Calculations on Se$_{2}$SiO$_{6}$ (P2$_{1}$/c, No. 14) with LDA yield a formation energy of -1.72 eV/atom.
Calculations on ordered In$_{0.2}$Ga$_{0.4}$Al$_{0.4}$As (R3m, No. 160) with PBEsol (remark: doubtful: it includes the strain energy of another functional's geometry) yield a formation energy of -0.31 eV/atom.
With vdW-DF-cx, we obtain for the (11-20) surface of InGaN2 (R3m) (8.5 Å film) an electron affinity of 4.58 eV.
With PBE+D3, we obtain for the (100) surface of AuCuSn2 (Pnnm) (10.5 Å film) a surface energy of 1.27 J/m2.
When TiO2 (rutile, P42/mnm) is measured, the electron affinity is 3.9 eV (approximate). Calculations on the (010) surface plane of TiO$_{2}$ (titanium dioxide) (Pnma, No. 62) (film thickness 7.5 Å) with revPBE yield an electron affinity of 4.32 eV.
With WC, we obtain for a (100)-oriented film of BaZn$_{2}$Sn$_{2}$ (thickness ~7 Å, Cs replacing the outermost Ba atoms) a calculated band gap of 0.00 eV.
Calculations on AgTcO$_{4}$ (silver pertechnetate) (I4$_{1}$/a, No. 88) with PBE yield a calculated smallest direct gap of 1.827 eV.
With rVV10, we obtain for Ge4STeSe2 (Pm) a mean distance from Se to its 3 nearest neighbours of 2.637 Å and a mean distance from Te to its 3 nearest neighbours of 2.809 Å.
With PBE+D3(BJ), we obtain for an ordered AlP$_{0.2}$As$_{0.6}$Sb$_{0.2}$(11$\bar{2}$0) slab (R3m, No. 160) (film thickness 8.1 Å) (remark: doubtful: it includes the strain energy of another functional's geometry) a surface energy of 0.86 J/m2.
In the lab, SnO2 (rutile, P42/mnm) shows an ionisation energy of 8.5 eV. With PBE, we obtain for the (0001) surface of SnO2 (P3121) (6.3 Å film) an ionization energy of 7.77 eV.
Calculations on the (100) surface of Zr2Si (I4/mcm) (9.8 Å film) with LDA (remark: doubtful: it includes the strain energy of another functional's geometry) yield a surface energy of 2.75 J/m2.
With PBEsol, we obtain for Ge-site In (InGe) in rutile germanium dioxide (P4$_{2}$/mnm, No. 136) (1 out of 8) a lattice constant a of 4.504 Å, a lattice constant c of 2.932 Å, a mean distance from the doped site to its 6 nearest neighbours of 2.081 Å and a change in volume per atom of 5.196 %.
Calculations on a delta-AuSn(10$\bar{1}$0) slab (P6$_{3}$/mmc, No. 194) (film thickness 7.5 Å) with PBEsol yield a mean distance to the nearest neighbour of 2.777 Å, a distance between the film's outermost nuclei of 5.790 Å and a shortest distance between two atoms of 2.768 Å.
Calculations on Li2Si (R-3m) with PBE+D3 yield a density of states within about 0.4 eV of the Fermi level of 0.179 states/eV per atom.
With r2SCAN, we obtain for the (111) surface plane of purple gold (AuAl$_{2}$) (film thickness 10.4 Å) a surface energy of 1.23 J/m2.
Calculations on Na17CdSb6 (P-62m) with HSE06 (remark: doubtful) yield a largest spin moment on one atom of 0.000 μB.